Simulation summary

Task: estimate the GGA-PBE result for kieserite-type MgH2SeO5 in C2/c (+3% uniaxial strain along [010]).
Answer: atomic volume 11 Å³ per atom

Task: estimate the GGA-PBE result for V₇Ni₆B₈ in P6/m.
Answer: atomic volume 9 Å³ per atom

Task: estimate the r²SCAN result for Nb₂TiWO₈ in Cm (at 6 GPa) (remark: doubtful: the cells may differ in a second way, such as a distortion that only some of them made, so their differences needn't come from the stated change).
Answer: atomic volume 12 Å³ per atom

Task: estimate the PET-MAD-S 1.6+D3(BJ) (machine-learned potential) result for TiSn₃S₆Se₂ in Cm (biaxially strained by -1.2% in the (001) plane).
Answer: atomic volume 23 Å³ per atom

Task: estimate the MACE-MPA-0 (machine-learned potential) result for Fe₃Mn₆GeSi₂ in P3̄m1.
Answer: atomic volume 11 Å³ per atom

Task: estimate the PET-OMat-S (machine-learned potential) result for ZnPt in P2₁3.
Answer: atomic volume 15 Å³ per atom
In the lab, ZnPt (P4/mmm) shows a volume of 14.40 Å³/atom (diffraction).

Task: estimate the PET-MAD-S 1.6+D3(BJ) (machine-learned potential) result for Sb4SSe3I4 in Pm.
Answer: atomic volume 31 Å³ per atom

Task: estimate the PBE+D3(BJ) result for BiIn₂SbTe₆ in R3m (biaxially strained by -2% in the (001) plane).
Answer: atomic volume 31 Å³ per atom